C15 HfCo2: theory against experiment

C11. Calculations give 306.7 GPa with DFT-PBEsol, 280.9 GPa with DFT (r2SCAN) and 251.2 GPa with PET-OMat-S (machine-learned potential). Measurements give 256 GPa.

Lattice constant a. Calculations give 6.81 Å with rev-vdW-DF2, 6.923 Å with BEEF-vdW, 6.89 Å with DFT (r2SCAN), 6.761 Å with AM05, 6.964 Å with BLYP, 6.777 Å with vdW-DF-cx, 6.7 Å with DFT (LDA), 6.883 Å with DFT-PBE, 6.768 Å with DFT-PBEsol, 6.93 Å with r2SCAN-L, 6.893 Å with rVV10, 6.808 Å with PBE+D3, 6.792 Å with revTPSS and 6.95 Å with RPBE. Experiment gives 6.898 Å (diffraction), 6.896 Å (C15, 298 K) and 6.918 Å (C15 Cu2Mg type).

Volume. Calculations give 13.59 Å³/atom with SevenNet-0 (machine-learned potential), 13.87 Å³/atom with r2SCAN-L, 13.16 Å³/atom with rev-vdW-DF2, 12.53 Å³/atom with DFT (LDA), 13.6 Å³/atom with DFT-PBE, 13.06 Å³/atom with revTPSS, 14.91 Å³/atom with PBE0, 14.91 Å³/atom with hybrid DFT (HSE06), 13.83 Å³/atom with r2SCANh, 12.93 Å³/atom with DFT-PBEsol, 14.52 Å³/atom with LAK, 13.11 Å³/atom with vdW-DF3-opt2, 13.82 Å³/atom with BEEF-vdW and 15.13 Å³/atom with B3LYP. In the lab it is 13.68 Å³/atom (diffraction).